Simulation summary

With r2SCAN meta-GGA, we obtain for MoTaCN [P3m1, #156] a calculated band gap of 0.00 eV. With DFT-LDA, we obtain for xenotime-type LuPO4 a calculated band gap of 6.12 eV. Experimentally, LuPO4 (I41/amd) has a band gap of 8.27 eV (approximate value). With DFT (PBE), we obtain for epsilon-ZrH2 (-3.6% uniaxial strain along [100]) a calculated band gap of 0.00 eV. With GFN1-xTB (tight binding), we obtain for cooperite (PtS) (-3% biaxial strain in the (001) plane) (remark: doubtful: it relaxed to a cell whose proportions differ from the given one's by over 8%) a calculated band gap of 0.00 eV. Experimentally, unstrained PtS (P42/mmc) has an optical gap of 1.4 eV (at an unstated temperature, by diffuse reflectance). With AM05, we obtain for cubic BAs a calculated band gap of 1.13 eV. Experiment gives BAs (F-43m) a band gap of 1.81 eV (cubic). With DFT (PBE), we obtain for Ru3Al [Fm-3m, #225] a calculated band gap of 0.00 eV. Calculations on A15 Mo3Al with DFT (PBEsol) yield a calculated band gap of 0.00 eV. Measurements on it find a band gap of 0 eV (a metal, no gap). With DFT (PBEsol), we obtain for YN [Fm-3m, #225] (on the lattice of ScN) a calculated band gap of 0.00 eV. With GW (G0W0@PBE), we obtain for 3C-SiC [F-43m, #216] (+1% uniaxial strain along [001]) a calculated band gap of 2.16 eV. Measurements on unstrained SiC (3C, F-43m) find a band gap of 2.36 eV (298 K). Calculations on zinc-blende InP [F-43m] with DFT (PBEsol) yield a calculated band gap of 0.56 eV. Measurements on it find a band gap of 1.34 eV (298 K). With DFT (PBEsol), we obtain for hcp Re (at 10 GPa) a calculated band gap of 0.00 eV. In experiments on Re (P63/mmc) at ambient pressure, the band gap is 0 eV (a metal, no gap). Calculations on B3Sb2As [Imm2, #44] with DFT-LDA yield a calculated band gap of 0.66 eV.